crystal & space group & system & theory & remark & result & measured \\
\hline
Ga$_7$P$_5$As$_2$ & R3m, rhombohedral & - & HSE06 & - & theoretical band gap 1.89 eV & - \\
BaSr$_2$AlO & P4/mmm, tetragonal & - & SOGGA & - & elastic constant C33 76.65 GPa; elastic constant C44 27.89 GPa; Poisson's ratio (Hill average) 0.249; longitudinal speed of sound in a polycrystal 4.178 km/s; transverse speed of sound in a polycrystal 2.414 km/s; elastic Debye temperature 262.8 K & - \\
sulphur dioxide & P2$_1$2$_1$2$_1$, orthorhombic & P = 8 GPa & r2SCAN+D3(BJ) & - & volume 12.6 Å³/atom & SO2 (Aea2) at ambient pressure: volume = 18.45 Å³/atom (143 K, diffraction) \\
tetradymite (Bi$_2$Te$_2$S) & R$\bar{3}$m, rhombohedral & - & evGW0@r2SCAN & - & theoretical smallest direct gap 0.743 eV & band gap = 0.22 eV (polycrystal, from the Seebeck coefficient against temperature) \\
In2PSb & Cm & - & GW (G0W0 from HSE06) & - & theoretical band gap 0.58 eV & - \\
LiIrS$_2$ & R$\bar{3}$m, rhombohedral & - & HSE06 & - & volume 16.0 Å³/atom & - \\
NbTa$_7$ & P4/mmm, tetragonal & - & r2SCAN & - & volume 18.0 Å³/atom & - \\
HZO & Pmmn, orthorhombic & 2/2 superlattice & rMS-RPBEl & - & volume 11.4 Å³/atom & - \\
GaAl$_4$N$_3$As$_2$ & R3m, rhombohedral & - & r2SCAN & - & formation energy -0.80 eV/atom & - \\
TaNb$_2$VN$_4$ & P3m1, trigonal & - & PET-MAD-S 1.6 (machine-learned potential) & - & bulk modulus 283 GPa & - \\
Ti$_2$Sn$_3$S$_4$Se$_6$ & P3m1, trigonal & - & rev-vdW-DF2 & - & volume 23.8 Å³/atom & - \\
VFe & C2/c & - & LDA & - & density of states within about 0.4 eV of the Fermi level 1.251 states/eV per atom; spin polarisation near the Fermi level 26.91 %; largest spin moment on one atom 1.290 μB & VFe (CsCl type, ordered, Pm-3m): ordered moment = 1.14 μB (for Fe, approximate, derived from sublattice moments of 80% ordered sample) \\
CsVTe$_3$ & C222$_1$, orthorhombic & - & HSE06 & without LO-TO splitting & highest zone-center phonon 316 cm-1 & - \\
TaV$_2$Pd$_9$ & P$\bar{3}$m1, trigonal & - & PBEsol & - & Poisson's ratio (Hill average) 0.298; longitudinal speed of sound in a polycrystal 5.421 km/s; transverse speed of sound in a polycrystal 2.906 km/s; elastic Debye temperature 396.4 K & - \\
Zr2Cu2GeSiSb2 & P-4m2 & - & WC & - & density of states within about 0.2 eV of the Fermi level 0.227 states/eV per atom & - \\
Cs$_3$TaS$_4$ & I$\bar{4}$3m, cubic & - & PET-OMat-S (machine-learned potential) & without LO-TO splitting & highest zone-center phonon 413 cm-1 & - \\
InAl$_2$BN$_4$ & P$\bar{4}$2m, tetragonal & biaxial ε$_∥$ = +2%, (001) plane & PBEsol+D3(BJ) & - & theoretical band gap 1.92 eV & - \\
Mn$_2$InAl & P4/mmm, tetragonal & - & r2SCAN & doubtful & volume 16.2 Å³/atom & - \\
ZrHfCN & I$\bar{4}$m2, tetragonal & - & MACE-MPA-0 (machine-learned potential) & - & formation energy -1.44 eV/atom & - \\
GaAl$_3$BP$_5$ & R3m, rhombohedral & biaxial ε$_∥$ = +1%, (0001) plane & PBEsol & without LO-TO splitting & highest zone-center phonon 718 cm-1 & - \\
PtAs & P-3m1 & - & HSE06 & - & theoretical band gap 0.00 eV & - \\
B$_8$As$_7$P & P3m1, trigonal & - & r2SCAN & - & electron effective mass 0.31 m_e & - \\
Ruddlesden-Popper barium orthostannate & - & - & DD-RSH-CAM & - & theoretical smallest direct gap 5.955 eV & - \\
SnSi7 & R3 & +4.5% biaxial strain in the (0001) plane & r2SCAN & - & theoretical band gap 0.00 eV & - \\
titanium arsenide & P$\bar{6}$m2, hexagonal & - & HSE06 & - & theoretical band gap 0.00 eV & TiAs (P63/mmc): band gap = 0 eV (metallic, no gap) \\
strontium peroxide & Cmcm, orthorhombic & - & GW (G0W0 from HSE06) & - & theoretical band gap 5.75 eV & - \\
GeSn$_4$SeTe$_4$ & I4mm, tetragonal & - & HISS & - & electron effective mass 0.18 m_e & - \\
Mg2CdZnSe3S & Cm & - & r2SCAN & - & mean distance from Se to its 4 nearest neighbours 2.557 Å; mean distance from S to its 4 nearest neighbours 2.478 Å & - \\
MnAu5 & P-62m & at 3 GPa & PBEsol & without LO-TO splitting & highest zone-center phonon 180 cm-1 & - \\
scheelite calcium tungstate & - & -1.5% uniaxial deformation along [001] & HSE06 & - & mean transverse strain 0.360 % & - \\
triclinic TiAg4GeS6 & P1 & - & PBEsol & - & shear modulus (Hill average) 12.50 GPa; Young's modulus (Hill average) 34.99 GPa; highest zone-centre vibration of the computed cell 444.7 cm⁻¹; energy of mixing from Ag2GeS3 and Ag2TiS3 in the Cc structure -4.784 meV/atom; Poisson's ratio (Hill average) 0.399; longitudinal speed of sound in a polycrystal 3.943 km/s & - \\
NbV4Ge & Cmmm & - & PET-MAD-S 1.6 (machine-learned potential) & - & volume 14.4 Å³/atom & - \\